First-principles data

formula & symmetry & experiment & theory & remark & result \\
\hline
Mg$_{4}$VO$_{5}$ & I4/m & - & r²SCAN+U & - & largest atomic moment 2.20 μB; magnetisation 0.00 T; lead of parallel spins over the best other order -41 meV per magnetic atom \\
CrO$_{2}$ & I$\bar{4}$2d & CrO2 (rutile, P42/mnm): saturation magnetisation = 0.647 T (293 K) & r²SCAN+U & - & largest atomic moment 1.65 μB; magnetisation 0.46 T; size of the spin polarisation at Fermi level 100 %; lead of parallel spins over the best other order 22 meV per magnetic atom \\
Cu2Fe2WS5 & P-1 & - & r²SCAN+rVV10 & - & largest atomic moment 3.06 μB; magnetisation 0.00 T; size of the spin polarisation at Fermi level 0.00 %; lead of parallel spins over the best other order -103 meV per magnetic atom \\
MnAuF3 & P1 & - & r²SCAN+U & the magnetic order is undecided & largest atomic moment 4.18 μB; magnetisation 0.59 T; size of the spin polarisation at Fermi level 36 %; lead of parallel spins over the best other order -2 meV per magnetic atom \\
AgRuO(PO$_{4}$) & Pmc2$_{1}$ & - & r²SCAN+rVV10 & - & largest atomic moment 0.37 μB; magnetisation 0.00 T; lead of parallel spins over the best other order -23 meV per magnetic atom \\
Mn$_{3}$Si$_{6}$O$_{16}$ & P1 & - & r²SCAN+U+rVV10 & - & largest atomic moment 4.18 μB; magnetisation 0.00 T; lead of parallel spins over the best other order -41 meV per magnetic atom \\
Fe$_{2}$VGa & Fm$\bar{3}$m & - & r²SCAN & - & largest atomic moment 2.19 μB; magnetisation 0.00 T; size of the spin polarisation at Fermi level 0.00 % \\
CoIn$_{2}$Te$_{4}$ & P$\bar{3}$m1 & - & r²SCAN+rVV10 & the magnetic order is undecided & largest atomic moment 1.28 μB; magnetisation 0.05 T; size of the spin polarisation at Fermi level 100 %; lead of parallel spins over the best other order 1 meV per magnetic atom \\
LiMnO2 & Pmmn & ordered moment = 3.69 μB (for Mn, 11 K, neutron powder diffraction) & r²SCANh & - & largest atomic moment 3.23 μB; magnetisation 0.00 T; lead of parallel spins over the best other order -104 meV per magnetic atom \\
α-LiFe$_{5}$O$_{8}$ & - & saturation magnetisation = 0.39 T (saturation) & r²SCAN+U & - & largest atomic moment 3.92 μB; magnetisation 0.40 T; lead of parallel spins over the best other order -265 meV per magnetic atom \\
HfFeZn$_{2}$ & Fm$\bar{3}$m & - & r²SCAN & - & largest atomic moment 2.84 μB; magnetisation 0.00 T; size of the spin polarisation at Fermi level 0.00 %; lead of parallel spins over the best other order -79 meV per magnetic atom \\
RbN & I4$_{1}$/amd & - & r²SCAN & - & largest atomic moment 0.15 μB; magnetisation 0.00 T; size of the spin polarisation at Fermi level 0.00 % \\